Computed values

| compound | symmetry | case | measured | functional | remark | result |
|---|---|---|---|---|---|---|
| Cu2Al2S3Se | No. 5 | - | - | GW (G0W0 from PBE) | - | calculated band gap 2.28 eV |
| BaCaMg4As4 (barium calcium magnesium arsenide) | No. 10 | -1.6% biaxial strain in the (001) plane | - | GGA-PBEsol | - | longest distance from Ba to its first shell of neighbours 3.200 Å; strain normal to the (001) plane 0.991 % |
| WMo3S8 (tungsten molybdenum sulfide) | No. 187 | -0.8% biaxial strain in the (0001) plane | - | GFN1-xTB (tight binding) | doubtful: it relaxed to a cell whose proportions differ from the given one's by over 8% | lowest optical phonon at the zone centre (negative if imaginary) 14.94 cm⁻¹ |
| AlB2N3 | No. 44 | - | - | PBE+D3(BJ) | - | mean electron mass 0.41 electron masses |
| K2PbSnO3 (potassium lead tin oxide) | No. 5 | +1% biaxial strain in the (001) plane | - | SevenNet-l3i5 (machine-learned potential) | - | volume 22.8 Å³ per atom |
| RuCo3Si8 | C2/m | at 6 GPa | - | GGA-PBE | - | density of states within about 0.4 eV of the Fermi level 0.387 states/eV per atom |
| Zr3Al3C5 (zirconium aluminum carbide) | No. 194 | - | - | GGA-PBE | - | density of states within about 0.4 eV of the Fermi level 0.095 states/eV per atom |
| S2MoO9 | No. 65 | - | - | PET-OMat-S (machine-learned potential) | - | bulk modulus 152 GPa |
| 15R-ZnS | - | - | volume = 19.85 Å³/atom (15-layer polytype, diffraction) | WC | - | volume 19.7 Å³ per atom |
| Al3P3N8 | P-6 | - | - | SevenNet-l3i5 (machine-learned potential) | - | lowest optical phonon at the zone centre (negative if imaginary) 142.6 cm⁻¹ |
| intermetallic Ir3Pd | No. 221 | - | - | DFT-LDA | - | bulk modulus 359 GPa |
| RbCuTiN2 (rubidium copper titanium nitride) | No. 115 | +1.5% uniaxial strain along [001], other dimensions held | - | SCAN | - | calculated smallest direct gap 1.425 eV |
| full-Heusler NbFe2Al | No. 225 | - | - | MACE-MPA-0 (machine-learned potential) | - | bulk modulus 231 GPa |
| Ga4Se3S | - | 2D sheet, +1% biaxial strain in its plane | - | SCAN | - | electron affinity 3.77 eV |
| rutile RuO2 | - | - | formation enthalpy = -72.8 kcal/mol (298 K) | GGA-PBEsol | - | energy of formation -1.12 eV per atom |
| intermetallic Mn2FePtNi12 | No. 47 | +2% biaxial strain in the (010) plane | - | MACE-MPA-0 (machine-learned potential) | - | energy relative to the unstrained cell 6.591 meV/atom; mean in-plane stress, positive in tension 4.327 GPa |
| AsF5 | No. 87 | -1.6% biaxial strain in the (001) plane | unstrained AsF5 (P63/mmc): volume = 15.42 Å³/atom (diffraction) | PBE+D3(BJ) | doubtful | volume 13.3 Å³ per atom |
| Na2RbS3 (sodium rubidium sulfide) | No. 38 | - | - | GGA-PBE | - | energy of formation -0.82 eV per atom |
| Ga4SeS3 | No. 156 | -1.6% biaxial strain in the (0001) plane | - | PBE+D3(BJ) | - | strain normal to the (0001) plane 0.798 % |
| ScAlGa2N4 (scandium aluminum gallium nitride) | No. 6 | - | - | GGA-PBE | - | shear modulus (Hill average) 78.02 GPa; Young's modulus (Hill average) 202.1 GPa |
| GaAlAs2 (gallium aluminum arsenide) | No. 156 | P3m1 order with 50% unlike pairs | - | GFN1-xTB (tight binding) | - | energy relative to the P3m1 order with 17% unlike pairs -16.35 meV/atom |
| cubic CsPbCl3 | - | - | shear modulus = 5.67 GPa (cubic perovskite, single crystal, 323 K, isotropic Hill average from single-crystal elastic constants, ultrasonic pulse), C44 = 5.04 GPa (by ultrasound) | PBE+D3(BJ) | - | shear modulus (Hill average) 10.48 GPa; Young's modulus (Hill average) 27.44 GPa; elastic constant C11 56.89 GPa; elastic constant C12 7.57 GPa; elastic constant C44 5.40 GPa |
| BiPbAsI2 | No. 187 | - | - | optB88-vdW | - | volume 46.5 Å³ per atom |
| In6Ga2Te7S | No. 38 | +1% uniaxial strain along [100] | - | GGA-PBE | - | energy relative to the unstrained cell 0.453 meV/atom; uniaxial stress, positive in tension 0.492 GPa |
| BiVSe4 (bismuth vanadium selenide) | No. 63 | - | - | r²SCAN | - | mean electron mass 0.63 electron masses |
| HfS2 (hafnium sulfide) | No. 29 | - | - | revPBE | doubtful: it includes the strain energy of another functional's geometry | energy relative to the P42/nmc structure -120.5 meV/atom |
| HfTa2Nb2C5 | P-1 | P-1 order | - | PET-OMAD-S (machine-learned potential) | - | energy of formation -0.76 eV per atom |
| intermetallic NiFe | No. 74 | - | Fe0.5Ni0.5 (alloy, Fm-3m): saturation moment per atom = 1.65 μB (magnetisation) | RPBE | - | net moment 1.65 μB per atom |
| HgBa2Ca2Cu3O8 | P4/mmm | -0.75% biaxial strain in the (100) plane | unstrained HgBa2Ca2Cu3O8 (P4/mmm): a = 3.845, c = 15.771 Å | GGA-PBEsol | - | lattice constant c 15.84 Å; density 6.227 g/cm³; mean distance to the nearest neighbour 2.093 Å; shortest distance from Ba to its first shell of neighbours 2.705 Å; longest distance from Ba to its first shell of neighbours 2.861 Å; strain normal to the (100) plane 0.483 % |
| Ga2AlSb3 (gallium aluminum antimonide) | No. 44 | +3% uniaxial strain along [100] | - | GGA-PBE | doubtful | energy relative to the unstrained cell 5.722 meV/atom |
| TaNbSe8 (tantalum niobium selenide) | No. 89 | - | - | GGA-PBE | - | energy of formation -0.53 eV per atom |
| Hf2ZrSe6 (hafnium zirconium selenide) | - | 2D sheet, +1.5% biaxial strain in its plane | - | GGA-PBEsol | - | mean electron mass 0.35 electron masses |